According to DFT (r2SCAN), LaOs₂Cd₂C (P4/mmm) has a mean atomic volume of 18.0 Å³/atom.
At the MACE-MPA-0 (machine-learned potential) level, SrZn₂Ga₂ (P4/nmm) shows a frequency of the lowest Γ-point optical mode (negative values denote imaginary frequencies) of 49.66 cm^-1.
At the DFT-PBEsol level, K₂H₄CoS₂O₁₀ (P1̄) shows a ΔE_f of -1.49 eV atom⁻¹.
According to MACE-MPA-0 (machine-learned potential), Cd3HfRh8 (P3m1) has an elastic tensor component C44 of 20.63 GPa, a Hill-averaged Poisson ratio of 0.390, an aggregate compressional wave velocity V_P of 4.215 km s⁻¹, an aggregate shear-wave velocity V_S of 1.792 km s⁻¹ and an elastic Debye temperature θ_D of 237.7 K.
According to EAM (force field), CoNiAl₂ (I4/mmm) has a frequency of the lowest Γ-point optical mode (negative values denote imaginary frequencies) of 99.29 cm^-1.
At the AM05 level, CeV2 (P6/mmm) (on the lattice of LuV2) shows a magnetic moment per atom of 0.22 Bohr magnetons per atom.
At the hybrid DFT (HSE06) level, Fe₆PtPdNi₂ (P4mm) shows a DOS within ~0.2 eV of E_F of 0.295 states/eV per atom, a spin polarization near E_F of -29.25 % and a maximum site-projected spin moment of 3.514 μB.
At the DFT-PBEsol level, Sn₃Sb₄ (P4̄3m) (pressurized to 2 GPa) shows a mean atomic volume of 31.8 Å³/atom.
At the PET-OMat-S (machine-learned potential) level, ordered In₀.₄Ga₀.₄Al₀.₂Sb (C222₁) (ε_biax = +1% in the (001) plane) shows a mean atomic volume of 32.9 Å³/atom.
At the hybrid DFT (HSE06) level, ordered Ba₀.₅Sr₀.₅Cr₂O₄ (P3̄1m) shows a computed bandgap of 0.00 eV.
In the lab, Cu2NiSn (alloy, Fm-3m) shows a formation enthalpy of -56.39 kJ/mol (298 K, tin solution drop calorimetry). According to DFT-PBEsol, Cu2NiSn (P4/mmm) has a ΔE_f of -0.06 eV atom⁻¹.
At the HISS+SOC level, C₁₂H₁₂N₂O₂ (P1̄) (pressurized to 3 GPa) shows a computed E_g^dir of 0.776 eV.
According to DFT-PBEsol, CrAu₅ (Cmmm) (under uniaxial strain of -2.4% in the [010] direction) has a computed bandgap of 0.00 eV.
According to PBEsol+DMFT, Mn₂CoNi (Cmmm) has a maximum dynamically screened moment of a d shell in the paramagnetic state of 1.525 μB, a maximum instantaneous local moment of a d shell of 2.481 μB and a quasiparticle mass enhancement factor m*/m_b of 2.723.
According to DFT (r2SCAN), Tm₃PbC (Pm3̄m) has a mean atomic volume of 23.0 Å³/atom.
According to DFT-PBEsol, CuAg₃V₄O₁₂ (Immm) (ε_biax = +1.5% in the (001) plane) has a mean atomic volume of 10.1 Å³/atom.
At the DFT-PBEsol level, LaGaH₆ (R3̄m) shows a DOS within ~0.2 eV of E_F of 0.088 states/eV per atom, an elastic tensor component C11 of 140.2 GPa, an elastic tensor component C12 of 51.78 GPa, an elastic tensor component C13 of 30.22 GPa, an elastic tensor component C33 of 88.13 GPa and an elastic tensor component C44 of 0.36 GPa.
When Cu3PSe4 (Pmn21) is measured, the band gap is 1.35 eV (optical band gap). At the hybrid DFT (HSE06) level, enargite-type Cu₃PSe₄ shows a computed bandgap of 1.29 eV.
At the hybrid DFT (HSE06) level, CaZrNb₂O₈ (I4̄m2) shows a lattice parameter a of 7.141 Å, a cell parameter along the c axis of 6.486 Å, a density ρ of 4.469 g cm⁻³ and an average distance from each atom to its closest neighbor of 1.898 Å.
According to hybrid DFT (HSE06), Cu2In2Te3S (C2) (+1.6% uniaxial strain along [001]) has a computed E_g^dir of 1.018 eV, a strain energy E_s of 0.758 meV atom⁻¹ and a uniaxial stress (tension positive) of 0.622 GPa.
At the DFT-PBEsol level, Nb₂VN₃ (I4/mmm) shows a magnetic moment per atom of 0.11 Bohr magnetons per atom.
Experiment gives PuSi (Pnma) a volume of 21.85 Å³/atom (diffraction). According to HISS, PuSi (F4̄3m) (remark: not the ground state) has a mean atomic volume of 33.0 Å³/atom.
According to MACE-MPA-0 (machine-learned potential), Zr₂Fe₃Co (P6₃/mmc) has a ΔE_f of -0.26 eV atom⁻¹.
According to DD-r²SCANH, ordered Sn₀.₅Si₁.₅O₃ (R3) (R3 ordering, 50% unlike pairs) has a computed bandgap of 2.31 eV.